Crystal  Space group  System  observed  Functional  Calculated band gap Eg [eV]
TiNH  F-43m  strained +1.5% in shear between [001] and [110]  -  TPSS  0.52
HgAl2PbBr4  C2/m  -  -  r²SCAN+SOC  0.00
NaZnAsO4 (sodium zinc arsenate)  I-4  +1% axial strain in the [100] direction  -  HSEsol  4.88
wurtzite-derived Zn2PN3  -  ε_biax = +2% in the (010) plane, all other strains zero  unstrained Zn2PN3 (Cmc21): band gap 3.8 eV (powder, 295 K, diffuse reflectance)  HSE06  3.84
HfLiNi  I4mm  -  -  r²SCAN+rVV10  0.00
In3Ga5P2As6  R3m  strained +3.6% in shear between [1-100] and [0001]  -  GW (G0W0 from r²SCAN)  0.76
CdI2-type hafnium diselenide  -  -1% axial strain in the [11-20] direction  unstrained HfSe2 (1T octahedral layered, P-3m1): band gap 1.13 eV  HSE06+D3(BJ)  1.03
Cs2H2FBr3  Fmm2  fixed Cs2H2FCl3 cell  -  PBEsol  4.17